DFT results

ordered GaTe₀.₅Se₀.₅ in R3m was studied in r2SCAN+rVV10, where its V/N equals 28 Å³/atom.

Within PBEsol, ScInO₃ (scandium indium oxide) in P6₃/mmc (at 6 gigapascals) is found to have a V/N of 12 Å³/atom.

AlInGa2S6 in R3 (-1.5% uniaxial strain along [11-20]) was studied in LDA, where its V/N equals 18 Å³/atom.

CoPt₃Al₆ intermetallic in P3m1 (+2.4% isotropic strain within the (0001) plane) was studied in PBEsol, where its V/N equals 16 Å³/atom.

NbMnB₂ (niobium manganese boride) in Amm2 (spin polarisation off) was studied in PBE, where its V/N equals 10 Å³/atom.

Within PBE, ordered In₀.₅Ga₀.₅P in P3m1 (+0.8% isotropic strain within the (0001) plane) is found to have a V/N of 24 Å³/atom.

Within PBEsol, Zn3As2 in Pn-3m (at 4 GPa) is found to have a V/N of 19 Å³/atom. When Zn3As2 (Pn-3m) at ambient pressure is measured, the volume is 19.61 Å³/atom (diffraction).

SiC in P3m1 was studied in LDA, where its V/N equals 10 Å³/atom. In the lab, SiC (R3m) shows a volume of 10.35 Å³/atom (diffraction).

ordered Ta₀.₅Nb₀.₅C in P3̄m1 was studied in PBE, where its V/N equals 12 Å³/atom.

cubic BaZrO3 in Pm-3m was studied in PBEsol, where its V/N equals 15 Å³/atom. Experiment gives it a volume of 14.73 Å³/atom (diffraction).

YTi₂Pb₂Sb (yttrium titanium lead antimonide) in P4mm (at 2 gigapascals) was studied in LDA, where its V/N equals 24 Å³/atom.

Sc₂InAl₂N₅ (scandium indium aluminum nitride) in R3̄m (ε_[0001] = +1%, uniaxial) was studied in PBEsol, where its V/N equals 10 Å³/atom.

ordered Mg₀.₅Zn₀.₅O in P4̄m2 (-1.2% isotropic strain within the (001) plane) was studied in MACE-MPA-0 (machine-learned potential), where its V/N equals 12 Å³/atom.

ω-titanium was studied in GFN1-xTB (tight binding), where its V/N equals 18 Å³/atom. In experiments on Ti (P63/mmc), the volume is 17.66 Å³/atom (diffraction).

Li₂O (lithia) in Pn3̄m (at 2 gigapascals) was studied in PET-OMat-S (machine-learned potential), where its V/N equals 12 Å³/atom. Experiment gives Li2O (Fm-3m) at ambient pressure a volume of 8.26 Å³/atom (diffraction).

Ba2ZrTiO6 in Pmm2 (at 3 GPa) was studied in rigid-ion Morse (force field) (remark: doubtful), where its V/N equals 14 Å³/atom.